DFT results

Ba2AgCu2 in R-3m
functional: r²SCAN
remark: doubtful
D(E) averaged from about 0.2 eV below to about 0.2 eV above E_F: 0.620 states/eV per atom

LaScNi2Sn2 in P-3m1
functional: DFT-LDA
D(E) averaged from about 0.2 eV below to about 0.2 eV above E_F: 0.499 states/eV per atom

trigonal TaWS₃Te in P3m1, #156
functional: HSE06+D3(BJ)
D(E) averaged from about 0.2 eV below to about 0.2 eV above E_F: 0.341 states/eV per atom
G_VRH: 46.97 GPa
VRH Young's modulus: 115.6 GPa
elastic constant C11: 229.3 GPa
elastic constant C12: 51.15 GPa
elastic constant C13: 13.00 GPa

orthorhombic CuSn₂ in Pnnm, #58
functional: GGA-PBEsol
D(E) averaged from about 0.2 eV below to about 0.2 eV above E_F: 0.379 states/eV per atom

trigonal Sc₂HfIr₂ in P3̄m1, #164, uniaxial strain ε = +2.25% along [112̄0]
functional: r²SCAN
D(E) averaged from about 0.2 eV below to about 0.2 eV above E_F: 0.567 states/eV per atom
E_strained − E_unstrained: 4.377 meV per atom
σ (uniaxial, tension positive): 3.104 GPa

hexagonal diamond Sn
functional: WC
D(E) averaged from about 0.2 eV below to about 0.2 eV above E_F: 0.043 states/eV per atom

tetragonal V₂NbSi₂ in P4/mbm, #127
functional: HSE
D(E) averaged from about 0.2 eV below to about 0.2 eV above E_F: 0.505 states/eV per atom

hexagonal PtAl₃ in P6₃/mmc, #194
functional: GGA-PBEsol
D(E) averaged from about 0.2 eV below to about 0.2 eV above E_F: 0.467 states/eV per atom

tetragonal Na₂WOCl₅ in I4mm, #107
functional: v2-sregTM
D(E) averaged from about 0.2 eV below to about 0.2 eV above E_F: 0.404 states/eV per atom

trigonal ordered Ti₀.₅Hf₀.₅S₀.₅Se₁.₅ in P3m1, #156, under 0.5 GPa
functional: DFT-LDA
D(E) averaged from about 0.2 eV below to about 0.2 eV above E_F: 0.182 states/eV per atom

Na3ZnF6 in R3, on the lattice of Na3HgF6
functional: DFT-LDA
remark: doubtful: the average over energy may be far from the value at the Fermi level itself, and can even change the other way
D(E) averaged from about 0.2 eV below to about 0.2 eV above E_F: 1.044 states/eV per atom

TiHfS2Se2 in P-3m1, at 6 GPa
functional: r2SCAN+D3(BJ)
D(E) averaged from about 0.2 eV below to about 0.2 eV above E_F: 0.143 states/eV per atom

Au
functional: r2SCAN+D4
D(E) averaged from about 0.2 eV below to about 0.2 eV above E_F: 0.269 states/eV per atom
avg. Fermi velocity v_F: 14.28 10⁵ m/s
orientationally averaged unscreened plasma frequency: 9.181 eV
product of resistivity and electron mean free path, averaged over directions: 8.440 10⁻¹⁶ Ω m²
lab value: plasma energy 8.45 eV (Drude fit to optical data)

orthorhombic Hf₄Nb₄InSn in Cmmm, #65
functional: r²SCAN
D(E) averaged from about 0.2 eV below to about 0.2 eV above E_F: 0.799 states/eV per atom

trigonal Y₃AsS₂ in P3̄m1, #164, in the Sc₃AsS₂ lattice
functional: BEEF-vdW
D(E) averaged from about 0.2 eV below to about 0.2 eV above E_F: 0.323 states/eV per atom

tetragonal MgZrZn in P4/nmm, #129, +3.6% biaxial strain parallel to (001)
functional: HSE
D(E) averaged from about 0.2 eV below to about 0.2 eV above E_F: 0.532 states/eV per atom
E_strained − E_unstrained: 2.479 meV per atom
⟨σ_∥⟩ (tension positive): -0.504 GPa

orthorhombic PdTe₂ in Pnnm, #58
functional: optB88-vdW
D(E) averaged from about 0.2 eV below to about 0.2 eV above E_F: 0.555 states/eV per atom

NiBi2 in C2/m, at 1 GPa
functional: HSEsol
D(E) averaged from about 0.2 eV below to about 0.2 eV above E_F: 0.354 states/eV per atom

tetragonal BaPdN in P4₂/mmc, #131
functional: HSE
D(E) averaged from about 0.2 eV below to about 0.2 eV above E_F: 0.337 states/eV per atom

α-MoB, +0.75% shear, axes [110] and [001]
functional: vdW-DF3-opt1
D(E) averaged from about 0.2 eV below to about 0.2 eV above E_F: 0.338 states/eV per atom
E_strained − E_unstrained: 0.391 meV per atom
shearing stress (τ): 1.631 GPa

cubic Cu₃AsS₄ in P4̄3m, #215
functional: WC
D(E) averaged from about 0.2 eV below to about 0.2 eV above E_F: 0.343 states/eV per atom

RuCu3 in I4/mmm
functional: r²SCAN
D(E) averaged from about 0.2 eV below to about 0.2 eV above E_F: 1.131 states/eV per atom
avg. Fermi velocity v_F: 1.685 10⁵ m/s
orientationally averaged unscreened plasma frequency: 3.097 eV
bare in-plane plasma frequency ω_p,ab: 2.894 eV
c-axis Drude plasma frequency: 3.467 eV
product of resistivity and electron mean free path, averaged over directions: 11.29 10⁻¹⁶ Ω m²

orthorhombic Ge₂SiC in Pmm2, #25
functional: WC
D(E) averaged from about 0.2 eV below to about 0.2 eV above E_F: 0.219 states/eV per atom
avg. Fermi velocity v_F: 9.257 10⁵ m/s

orthorhombic Zr₅Ir in Cmmm, #65
functional: r2SCAN+SOC
D(E) averaged from about 0.2 eV below to about 0.2 eV above E_F: 1.364 states/eV per atom

tetragonal VPt₄ in I4/m, #87
functional: GGA-PBEsol
D(E) averaged from about 0.2 eV below to about 0.2 eV above E_F: 1.217 states/eV per atom
G_VRH: 111.3 GPa
VRH Young's modulus: 295.1 GPa
elastic constant C11: 417.6 GPa
elastic constant C12: 195.7 GPa
elastic constant C13: 231.1 GPa

Zr2MoIn in P4/mmm
functional: GGA-PBEsol
D(E) averaged from about 0.2 eV below to about 0.2 eV above E_F: 0.624 states/eV per atom
avg. Fermi velocity v_F: 3.833 10⁵ m/s
G_VRH: 47.11 GPa
VRH Young's modulus: 125.8 GPa
elastic constant C11: 210.1 GPa
elastic constant C12: 97.41 GPa

tetragonal YSc₂Au₃ in P4/mmm, #123
functional: HSE
D(E) averaged from about 0.2 eV below to about 0.2 eV above E_F: 0.509 states/eV per atom

orthorhombic ordered ScSb₀.₂P₀.₈ in Immm, #71
functional: r²SCAN
D(E) averaged from about 0.2 eV below to about 0.2 eV above E_F: 0.134 states/eV per atom

orthorhombic Y₃GaSe₂ in Immm, #71, -2% biaxial strain parallel to (001)
functional: revTPSS
D(E) averaged from about 0.2 eV below to about 0.2 eV above E_F: 0.215 states/eV per atom

tetragonal YTa₂Ni₂ in I4/mmm, #139
functional: N12
D(E) averaged from about 0.2 eV below to about 0.2 eV above E_F: 1.435 states/eV per atom

rhombohedral SrAl₂Zn₂Ga₂ in R3̄m, #166, in the SrMg₂Zn₂Ga₂ lattice
functional: AM05
D(E) averaged from about 0.2 eV below to about 0.2 eV above E_F: 0.325 states/eV per atom

ZrTiC in C2/m
functional: HSE
D(E) averaged from about 0.2 eV below to about 0.2 eV above E_F: 0.496 states/eV per atom